Calculated properties

crystal & space group & case & method & remark & calculated band gap [eV] & experiment \\
\hline
Ca1 Co2 O3 & Cmmm & - & HSE06 hybrid DFT & doubtful: the run may have ended in a false, metastable or unconverged electronic or spin state & 0.00 & - \\
Ba5Ga5Ge & P-6m2 & - & GGA-PBEsol & - & 0.00 & - \\
Ag2 In1 S4 Sc1 & P2/m & fixed ScAg2BiS4 cell & HSE06 hybrid DFT & - & 0.85 & - \\
T-YNbO4 & - & under 1.5 GPa & vdW-DF-cx & - & 3.80 & YNbO4 (monoclinic fergusonite, C2/c) at ambient pressure: band gap = 4.56 eV (powder, 300 K, diffuse reflectance) \\
C5 N4 & R3c & [1-100]–[11-20] shear strain: +6.75% & HSE06+D3 & - & 7.51 & - \\
Co2 Fe3 Pt1 & P-3m1 & fixed Fe3Co2Ni cell & WC & - & 0.00 & - \\
S2 Se4 Ti2 W1 & P3m1 & - & GFN1-xTB (tight binding) & doubtful: it relaxed to a cell whose proportions differ from the given one's by over 8% & 0.00 & - \\
Au4 Sc3 & I4/mmm & - & HSE03 & - & 0.00 & - \\
FeRh4ZnSn2 & P4/mmm & - & r2SCAN meta-GGA & not the ground state & 0.00 & - \\
beta-TeO3 & - & - & HSE06 hybrid DFT & - & 2.92 & band gap = 3.25 eV (VF3-type rhombohedral (phase I, beta-TeO3), powder) \\
ZrTiO4 & P-421m & -1% uniaxial strain along [001] & GW (G0W0@r2SCAN) & - & 3.89 & unstrained ZrTiO4 (alloy, Pbcn): band gap = 3.65 eV (diffuse reflectance at room temperature) \\
Pb1 Se3 & P21/m & - & HSE06 hybrid DFT & - & 0.49 & - \\
Ag2ZnSnS3Te & Cm & +3% shear strain between [100] and [010] & MN15 & - & 2.31 & - \\
Sr3Ga3Ge2TaO14 & P321 & +3% biaxial strain in the (0001) plane & HSE06 hybrid DFT & - & 5.17 & - \\
Fe1 Pd5 & P4/mmm & - & r2SCAN meta-GGA & - & 0.00 & - \\
Mg2 Y3 & P4/mmm & under 6 GPa & HSE12s & - & 0.00 & - \\
Cl2 I2 K2 Mg1 & I4/mmm & under 2 GPa & GW (G0W0@PBEsol) & - & 6.14 & - \\
monoclinic ZrO2 & P21/c & +2.25% shear strain between [100] and [010] & mBJ & - & 4.70 & unstrained ZrO2 (monoclinic, P21/c): band gap = 5.83 eV (direct) \\
C6 Ge2 Si5 Sn3 & P3m1 & -0.8% (0001) biaxial strain & HSE06 hybrid DFT & - & 0.00 & - \\
In3AlGa2P3Sb3 & P31m & P31m order with 67% unlike pairs & SCAN & - & 0.20 & - \\
Ge2 Li2 Se3 & C2/m & - & DFT-LDA & - & 0.30 & - \\
NiCu6 & C2/m & - & GGA-PBEsol & - & 0.00 & - \\
Hf1 P2 Pt2 & P-3m1 & - & HSE06 hybrid DFT & - & 0.00 & - \\
Br6 Na2 U1 & Fm-3m & - & r2SCAN meta-GGA & doubtful & 0.00 & - \\
Ti2H3Br3 & Amm2 & - & HSE06+D3(BJ) & - & 0.00 & - \\
Cd4 S1 Se2 Te1 & P4/mmm & under 3 GPa & HSE06 hybrid DFT & - & 0.00 & - \\
Ag1 Pd2 W1 & P4/mmm & under 16 GPa & HSEsol & - & 0.00 & - \\
C5H8O3S2 & P21/c & at 1 GPa & rVV10 & - & 2.70 & - \\
L10 NiFe & P4/mmm & +4.5% shear strain between [001] and [110] & GGA-PBEsol & - & 0.00 & - \\
Cd2 S2 Se1 Te1 Zn2 & Ama2 & - & HSE06 hybrid DFT & - & 1.13 & - \\
Al1 Mn1 S1 Sb1 & R3m & - & TASK & not the ground state & 1.46 & - \\
wolframite-type GaTaO4 & - & +1% (001) biaxial strain & r2SCANh & - & 4.96 & unstrained GaTaO4 (P2/c): band gap = 4.61 eV (powder, diffuse reflectance) \\